First-principles data

formula	space group	case	functional	remark	volume per atom [A^3/atom]	measured
Al2 C1 Ir1 Ni4 Ru1	P4/mmm, #123	+3.6% uniaxial strain parallel to [110]	PBEsol	-	11.6	-
Cs2 F4 Sr1	I4/mmm, #139	-	r2SCAN	-	24.0	-
C2 Ga1 Mo3	P6$_{3}$/mmc, #194	-	PBEsol	-	12.1	-
CsIn3	I-4m2	-	HSE06	-	36.2	volume 34.77 Å³/atom (diffraction)
N2 Sc1 Y1	C2, #5	+2% (010) biaxial strain	r2SCAN	-	13.5	-
As4 Ga4 In3 Sb3	R3m, #160	-1% (10$\bar{1}$0) biaxial strain	r2SCAN	-	27.5	-
CSe2	R-3c	at 1 GPa	r2SCAN+D3(BJ)	-	26.4	-
SmCo2P2	I4/mmm	-	BEEF-vdW	-	14.9	-
Br1 I3 Na2 Sn1	I4mm, #107	under 6 GPa	r2SCAN	-	33.6	-
K2 O6 Ru1 Sc1	Fm$\bar{3}$m, #225	-	MACE-MPA-0 (machine-learned potential)	-	13.1	-
Al1 B2 In5 N8	P3m1, #156	under 3 GPa	PBEsol	-	12.2	-
α-CF4	C2/c	-	HSE06+D3	doubtful: two programs disagree under rev-vdW-DF2	13.4	volume 13.28 Å³/atom (diffraction)